Ga₃AlAs₃P in R3m | PBE | energy of mixing from AlGa3P4 and AlGa3As4 in the P-43m structure 5.848 meV/atom
B2 MnV | PET-MAD-S 1.6 (machine-learned potential) | volume 11.7 Å³ per atom [expt.: volume = 12.19 Å³/atom (diffraction)]
monoclinic hafnium(IV) oxide in P2₁/c | r2SCAN | lattice constant a 5.114 Å | lattice constant b 5.181 Å | lattice constant c 5.296 Å | density 10.10 g/cm³ | mean distance to the nearest neighbour 2.074 Å | β of the conventional cell 99.47 ° [expt.: a = 5.116, b = 5.172, c = 5.295 Å (on the paper's own axes), density = 10.3 g/cm³ (monoclinic, powder)]
MoSeTe in P6̄m2, phosphorus replacing tellurium, 1 in 8 | PET-MAD-S 1.6+D3(BJ) (machine-learned potential) | substitution energy -0.11 eV
Cd₃S₂Se(112̄0) in P3m1, 8.5 Å film | HSE06 | electron affinity 4.02 eV
theta-aluminum(III) oxide(001), 10.9 Å film | PBE+D4 | ionization potential 6.57 eV
ZnCd₂MgO₄ in Amm2 | MACE-MPA-0 (machine-learned potential) | shear modulus (Hill average) 24.06 GPa | Young's modulus (Hill average) 66.62 GPa | Poisson's ratio (Hill average) 0.384 | longitudinal speed of sound in a polycrystal 4.988 km/s | transverse speed of sound in a polycrystal 2.162 km/s | elastic Debye temperature 293.1 K
fcc cobalt metal(111), 14.0 Å film | LDA | net magnetic moment 1.63 μB per atom
SnCu₂Ag in P2₁/m | r2SCAN | density of states within about 0.4 eV of the Fermi level 0.233 states/eV per atom
Ge₂SSe₃, 2D sheet | PBEsol (remark: doubtful) | work function 5.56 eV
alpha-sodium vanadium trioxide(001), 11.1 Å film | PBE | electron affinity 3.61 eV
Co₄ZrSc in F4̄3m, neutral scandium antisite on the cobalt site, 24-atom cell, from the pure elements | revPBE (remark: doubtful: it includes the strain energy of another functional's geometry) | formation energy 2.23 eV
Zn₃Mg₂O₅(100) in C2/m, 10.2 Å film | PBE | electron affinity 3.98 eV
MoW₂TeO₁₂ in P1 | r2SCAN (remark: doubtful: the cell and its end members may not have kept one structure) | energy of mixing from WMoO6 and WTeO6 in the P21 structure 3.455 meV/atom
Al4TaNb3O16 in Immm, neutral Al vacancy (site 1 of 2), 24-atom cell, from the pure elements | LAK (remark: doubtful: it includes the strain energy of another functional's geometry) | formation energy 13.00 eV
PbCrO4 in Cmmm | PET-OMat-S (machine-learned potential) | volume 12.2 Å³ per atom [expt.: PbCrO4 (P21/c): volume = 14.67 Å³/atom (diffraction)]
WSeTe, antimony replacing tungsten in a sheet, 1 in 12 | PBEsol | substitution energy 3.49 eV
AlBa₂Sb(010) in Amm2, 10.5 Å film | PBE | density of states within about 0.2 eV of the Fermi level 0.926 states/eV per atom
Mo in Im-3m, (110) surface, 15.6 Å film | PW91 | calculated band gap 0.00 eV [expt.: bulk Mo (Im-3m): band gap = 0 eV (a metal, no gap)]
CdSnO₃ (cadmium metastannate) in C2/m | PBEsol | calculated widest gap near the Fermi level 0.747 eV | calculated gap between filled and empty levels 0.747 eV [expt.: CdSnO3 (Pnma): optical gap = 3.0 eV (at an unstated temperature)]
Mo₂Ta₂O₁₁ in R3̄m, 2D sheet, 1 layer | PBE (remark: doubtful: it includes the strain energy of another functional's geometry) | formation energy -2.39 eV per atom
LiZnP (lithium zinc phosphide), (110) thin film, about 8 Å thick, with Ag for the outermost Li | r2SCAN | ionization potential 4.51 eV
AlScN₂ in P4/mmm | PET-OMAD-S (machine-learned potential) | bulk modulus 207 GPa
NbWGe2Si2 in Cm, (010) surface, 8.2 Å film | rev-vdW-DF2 (remark: doubtful: it includes the strain energy of another functional's geometry) | surface energy 2.36 J/m²
GeSi₅(100) in Imm2, 7.8 Å film, hydrogen-capped | PBE | surface energy relative to the bulk and H2 molecules 0.169 J/m²
CrMnAs2 in Pmc21, (010) surface, 6.1 Å film | LDA | work function 3.40 eV
PdNiGe2 in Pmn21, (100) surface, 3.6 Å film | PBEsol | work function 4.78 eV
CoNiSi in F-43m, Al substituting for Ni, 1 in 8 | PBEsol | lattice constant a 5.322 Å | mean distance from the doped site to its 8 nearest neighbours 2.377 Å | change in volume per atom 1.310 %
Bi₂Te₃ (dibismuth tritelluride) in C2/m | PET-OMat-S+D3(BJ) (machine-learned potential) | volume 33.8 Å³ per atom [expt.: Bi2Te3 (R-3m): volume = 33.87 Å³/atom (diffraction)]
Al3GaTe2SeS, sheet | PBEsol (remark: doubtful) | electron affinity 4.00 eV
Ga2S3 in Imm2, (100) surface, 7.3 Å film | HSE06 | ionization potential 7.09 eV
defect chalcopyrite cadmium gallium telluride, copper replacing cadmium, 1 in 5 | HSE06 | net spin moment of the cell 1 μB | largest spin moment on one atom 0.156 μB